Simulation summary

HfPtIn in P6̄2m, no. 189 | MACE-MPA-0 (machine-learned potential) | volume 19.3 Å³/atom
LiCuIn₂Se₂S₂ in C2, no. 5 | DFT-PBEsol | formation energy -0.68 eV/atom
L12 triuranium silicide | DFT-r2SCAN | formation energy -0.23 eV/atom; vs measured: U3Si (I4/mcm): formation enthalpy -100 kJ/mol (fluorine bomb calorimetry)
TiRuAl₂ in F4̄3m, no. 216 | ωB97X | theoretical band gap 4.62 eV
LiF₂H in R3̄m, no. 166 | DFT-PBEsol | volume 8.4 Å³/atom
AuZnInSe₃ in Cm, no. 8, ordered P1 structure with 57% unlike-atom pairs | DFT-PBEsol | formation energy -0.38 eV/atom
Nb3TiB2Sn2 in P3m1, on the lattice of Nb3TiC2Sn2 | DFT-HSE06 | theoretical band gap 0.00 eV
LaCdPS in R3̄m, no. 166 | DFT-PBEsol | mean electron effective mass 0.18 m_e
YSn₂ in Cmcm, no. 63 | vdW-DF3-opt2 | volume 25.8 Å³/atom
Pt2Cu2Zn in R-3m | DFT-HSE06 | formation energy -0.15 eV/atom
CoNi2O4 in Fd-3m, on the lattice of CoFe2O4 | DFT-r2SCAN | mean distance to the nearest neighbour 2.003 Å | mean distance from the Ni site to its 6 nearest neighbours 2.018 Å
Rb₈AgAuBr₆ in Immm, no. 71 | r2SCAN+rVV10 | theoretical smallest direct gap 2.520 eV
Be2Sn2P3Bi in C2 | DFT-HSE06 | formation energy -0.12 eV/atom
GaNbF₈ in Cmmm, no. 65 | evGW0@r2SCAN | theoretical smallest direct gap 8.509 eV | median energy of the optical transitions 16.32 eV
CsCl-type nickel oxide | SCAN+rVV10 (remark: not the ground state) | density of states within about 0.2 eV of the Fermi level 1.005 states/eV per atom | mean Fermi velocity 2.099 10⁵ m/s | spin polarisation near the Fermi level -100 % | largest spin moment on one atom 1.489 μB; vs measured: NiO (rock salt, Fm-3m): ordered moment 2 μB (for Ni)
TaMnNi5Rh in Pmmm, -1.6% uniaxial strain along [010] | DFT-r2SCAN | longest distance from Mn to its first shell of neighbours 2.586 Å | mean transverse strain 0.458 %